First-principles data

| compound | symmetry | system | functional | mean electron effective mass [electron masses] | measured |
|---|---|---|---|---|---|
| Ca1 Cu2 S2 | #164 | - | r2SCAN, without spin-orbit coupling, over all directions | 0.24 | - |
| O6 Ta2 Zn1 | #44 | - | HSE06 with spin-orbit coupling where it matters, over all directions | 0.90 | - |
| Al2 As3 In1 | #9 | - | r2SCAN, without spin-orbit coupling, over all directions | 0.12 | - |
| O7 Sn2 Sr3 | #63 | - | HSE06 with spin-orbit coupling where it matters, over all directions | 0.41 | - |
| Ca1 Cd1 Se2 | #115 | - | r2SCAN+rVV10, without spin-orbit coupling, over all directions | 0.23 | - |
| MgTe | F-43m | - | r2SCAN, over all directions | 0.21 | - |
| Ga4SnO8 | C2/m | - | r2SCAN+rVV10 | 0.28 | - |
| HfSnO4 | P2/c | carriers: electrons | HSE06 with spin-orbit coupling where it matters, over all directions | 0.48 | - |
| O6 Sn2 Zr1 | #162 | - | HSE06 with spin-orbit coupling where it matters, over all directions | 0.40 | - |
| high-temperature BaGeO₃ | - | - | r2SCAN, without spin-orbit coupling, over all directions | 0.44 | - |
| F6 Hf1 Zn1 | #148 | - | r2SCAN+rVV10 | 0.58 | - |
| α-Ga2O3 | R-3c | - | HSE06 with spin-orbit coupling where it matters, over all directions | 0.26 | Ga2O3 (alpha (corundum, rhombohedral), R-3c): electron mass = 0.297 m_e (film, in the basal plane, infrared ellipsometry) |
| Ca1 Ge1 Se2 | #166 | - | r2SCAN+rVV10, without spin-orbit coupling, over all directions | 0.29 | - |
| O4 Sb1 Ta1 | #52 | - | HSE06 with spin-orbit coupling where it matters, over all directions | 1.63 | - |
| pre-perovskite PbTiO3 | I4/m | - | HSE06 with spin-orbit coupling where it matters, over all directions | 1.41 | - |
| wurtzite-derived Mg₂SbN₃ | #36 | - | HSE06 with spin-orbit coupling where it matters, over all directions | 0.25 | - |
| Be4 O7 Te1 | #216 | - | r2SCAN | 0.35 | - |
| calcite-type ScBO₃ | - | - | HSE06 with spin-orbit coupling where it matters, over all directions | 1.48 | - |
| Cd1 S1 Te2 Zn2 | #36 | - | r2SCAN+rVV10, without spin-orbit coupling, over all directions | 0.13 | - |
| geikielite (MgTiO₃) | #148 | - | r2SCAN | 5.28 | - |
| Bi4 O11 Ta2 | #2 | - | r2SCAN, without spin-orbit coupling | 2.60 | - |
| half-Heusler ScNiBi | - | - | r2SCAN+rVV10 | 0.73 | - |
| Al4 C4 Si1 | #62 | - | HSE06 with spin-orbit coupling where it matters, over all directions | 0.35 | - |
| wurtzite-stannite Cu₂MgSiS₄ | - | - | r2SCAN | 0.56 | - |